Sb2O5 [Fdd2], +1% biaxial strain in the (001) plane | HSE06 | computed bandgap 2.61 eV [expt.: Sb2O5 (phase not stated): band gap = 3.0 eV (anodic passive film on the metal)]
TaZrVN₃ [P6̄, No. 174] | PBEsol+DMFT | computed bandgap 0.00 eV
NiRhF₆ [R3̄, No. 148], (0001) in-plane biaxial strain of +2.4%, no out-of-plane cell relaxation | HSE06 | computed bandgap 2.08 eV
MoTiSiGe₃ [C2, No. 5], (010) in-plane biaxial strain of -2.25%, no out-of-plane cell relaxation | HSE06 | computed bandgap 0.00 eV
LiLa₂CuO₂S₂ [P4̄m2, No. 115], (100) in-plane biaxial strain of +1.6%, no out-of-plane cell relaxation | PBEsol | computed bandgap 1.97 eV
Rb₂NaScCl₆ [Fm3̄m, No. 225] | r2SCAN | computed bandgap 4.42 eV
MgCdGe2As4 [I-4], at 3 GPa | vdW-DF2 | computed bandgap 0.00 eV
Cu₂CdSnSe₃Te [Cm, No. 8], -1% (010) biaxial strain | HSE06 | computed bandgap 0.72 eV
Ca₂MgS₃ [Immm, No. 71] | HSE06 | computed bandgap 3.66 eV
B4P2BiSb [P-4m2] | HISS | computed bandgap 1.08 eV
Ti₂GeN [R3̄m, No. 166] | HSE06 | computed bandgap 0.00 eV
Cd₄SeS₃ [P4̄3m, No. 215] | GW (G0W0 from PBEsol) | computed bandgap 1.65 eV
NaY₂AgSe₄ [P2/m, No. 10], external pressure of 3 GPa | r2SCAN | computed bandgap 1.81 eV
LaNiAl4Ge2 [R-3m], +1% biaxial strain in the (0001) plane | r2SCAN | computed bandgap 0.00 eV
InAlSb₂ [P4̄m2, No. 115] | TASK | computed bandgap 1.37 eV
HgZnSeTe [R3m, No. 160] | vdW-DF-C09 | computed bandgap 0.00 eV
3R-MoSe2 [R3m], -0.75% uniaxial strain along [11-20] | HSE06+D3(BJ) | computed bandgap 1.39 eV [expt.: MoSe2 (3-layer polytype, R3m): optical gap = 1.51 eV (nanostructure, 2 layers, photoluminescence)]
Hg₃ZnTe₄ [Amm2, No. 38], external pressure of 1 GPa | AM05 | computed bandgap 0.00 eV
AgZrSe₂ [P3̄m1, No. 164] | r2SCAN-L | computed bandgap 0.00 eV
SrMg₆Y [P4/mmm, No. 123] | HSE06 | computed bandgap 0.00 eV
SnCdSeTe [P6₃mc, No. 186] | PBEsol | computed bandgap 0.39 eV
TaCr₂SiC₄ [P3m1, No. 156], external pressure of 4.5 GPa | HSE06 | computed bandgap 0.00 eV
Sn₂TaNbO₇ [Cm, No. 8] | DD-RSH-CAM+SOC | computed bandgap 2.99 eV
Hf₄ZnGeC₂ [P6̄m2, No. 187], constrained to the Hf₄AuGeC₂ lattice | HSE06 | computed bandgap 0.00 eV
BeMg3Te4 [Cm], -1.5% uniaxial strain along [010], other dimensions held | mBJ | computed bandgap 3.15 eV
BaGa₅ [P6/mmm, No. 191] | HSE06 | computed bandgap 0.00 eV
Ir₄NiSi₂ [R3̄m, No. 166] | rMGGAC | computed bandgap 0.00 eV
MoAl [Cmcm, No. 63] | r2SCAN | computed bandgap 0.00 eV
Al₂SiO₅ [Cmcm, No. 63] | HSE06 | computed bandgap 7.66 eV [expt.: Al2SiO5 (Pnma): band gap = 9.1 eV (single crystal, XPS valence edge plus core-level electron energy loss onset)]
LaSc₂NO₂ [P3̄m1, No. 164] | BEEF-vdW | computed bandgap 0.00 eV
Ag2Ga2TeSe3 [C2], on the lattice of Ag2Al2TeSe3 | PBEsol | computed bandgap 0.24 eV
AgInTe2 [I-42d], -2.4% biaxial strain in the (100) plane | TASK | computed bandgap 1.08 eV [expt.: unstrained AgInTe2 (chalcopyrite, I-42d): band gap = 0.95 eV]